Calculated properties

Pd2Si in P-62m | PBE+D3 | unit-cell parameter a 6.473 Å | c-axis lattice parameter 3.444 Å; vs measured: a = 6.497 Å (Fe2P type (C22), Pd-rich limit)
A15 V3Si in Pm-3n | vdW-DF-cx | unit-cell parameter a 4.658 Å; vs measured: a = 4.722 Å (A15)
dicalcium cuprate in Immm, No. 71 | revPBE | unit-cell parameter a 3.329 Å | b lattice parameter 3.862 Å | c-axis lattice parameter 12.276 Å; vs measured: a = 3.259, b = 3.779, c = 12.239 Å (diffraction, on the paper's own axes)
half-Heusler HfCoSb | r2SCAN+D4 | unit-cell parameter a 6.015 Å; vs measured: a = 6.04 Å